Simulation summary

## Cu2In2SeS3 [C2]
DFT-HSE06 results
calculated maximum gap around the Fermi energy: 1.125 eV
calculated HOMO-LUMO gap: 1.125 eV
measured: CuInS1.5Se0.5 (alloy, I-42d): band gap 1.3 eV (film, spray pyrolysis)

## MgZnO2 [Cm, No. 8]
revPBE+D3(BJ) results
calculated maximum gap around the Fermi energy: 1.881 eV
calculated HOMO-LUMO gap: 1.881 eV
measured: MgZnO2 (alloy, P63mc): band gap 4.5 eV (film)

## CdHg4S5 [I-4m2]
HSEsol results
calculated maximum gap around the Fermi energy: 0.596 eV
calculated HOMO-LUMO gap: 0.596 eV

## Li2ZrWO6 [R3]
DFT-PBE results
calculated maximum gap around the Fermi energy: 3.144 eV
calculated HOMO-LUMO gap: 3.144 eV

## 2H-silicon carbide
DFT-PBEsol results
calculated maximum gap around the Fermi energy: 2.122 eV
calculated HOMO-LUMO gap: 2.122 eV
measured: band gap 3.2 eV (2H)

## Ga2PAs [P3m1], neutral Ga vacancy (site 5 of 6), 36-atom cell
DFT-PBEsol results
calculated maximum gap around the Fermi energy: 0.735 eV
calculated HOMO-LUMO gap: 0.000 eV
measured: undoped Ga2PAs (alloy, F-43m): band gap 2.0 eV (300 K)

## Hf3ZrO8 [I-42m, No. 121], neutral native hafnium interstitial, 24-atom cell
revPBE results
calculated maximum gap around the Fermi energy: 2.009 eV
calculated HOMO-LUMO gap: 0.871 eV

## InAl2N3 [Cmc21], Hg substituting for In, 1 in 6
DFT-PBE results
calculated maximum gap around the Fermi energy: 1.662 eV
calculated HOMO-LUMO gap: 0.000 eV

## wurtzite SiGe [P63mc, No. 186], aluminum atom occupying a silicon lattice site, 1 in 18
DFT-PBEsol results
calculated maximum gap around the Fermi energy: 0.294 eV
calculated HOMO-LUMO gap: 0.000 eV
measured: Si0.5Ge0.5 (alloy, amorphous): optical gap 1.45 eV (film, hydrogenated a-Si,Ge:H, about 50 at.% Ge, glow discharge, Tauc plot)

## defect chalcopyrite zinc indium selenide
B3LYP results
calculated maximum gap around the Fermi energy: 2.392 eV
calculated HOMO-LUMO gap: 2.392 eV
measured: band gap 1.82 eV (defect chalcopyrite, 298 K)

## MnPS3 (manganese phosphorus trisulfide), neutral phosphorus-site vacancy in a sheet, 30-atom cell
HSE03 results
remark: not the ground state; doubtful: the moment doesn't fit the electron count, so bands are partly filled on this k-mesh
calculated maximum gap around the Fermi energy: 0.534 eV
calculated HOMO-LUMO gap: 0.505 eV
M_tot per cell: 24.77 Bohr magnetons
highest spin magnetic moment among all atomic sites: 4.164 Bohr magnetons

## KB3H3 [Fm-3m], Na substituting for K, 1 in 8
MS2 results
calculated maximum gap around the Fermi energy: 5.272 eV
calculated HOMO-LUMO gap: 5.272 eV